With DFT-HSE06, we obtain for tetragonal ScSi2NbO8 [I-4m2] (constrained to the LuSi2NbO8 lattice) a calculated lowest direct bandgap of 4.323 eV.
Calculations on trigonal In5SbSe2Te7 [P3m1] with DFT (LDA) yield an electronic DOS in a window of about ±0.4 eV centered on the Fermi energy of 0.352 states/eV per atom.
Calculations on rhombohedral CrBO3 [R-3c] with DFT (LDA) yield a largest local spin magnetic moment μ_spin of 2.801 μB.
With DFT-r2SCAN, we obtain for zinc-blende LiBr an isotropic aggregate VS of 1.571 km/s and a Debye temperature ΘD from the average sound velocity of 179.1 K. In experiments on LiBr (Fm-3m), the transverse speed of sound is 2.07 km/s (at 298 K). In experiments on LiBr (NaCl structure, Fm-3m), the Debye temperature is 274 K (0 K, from elastic constants, low-temperature limit).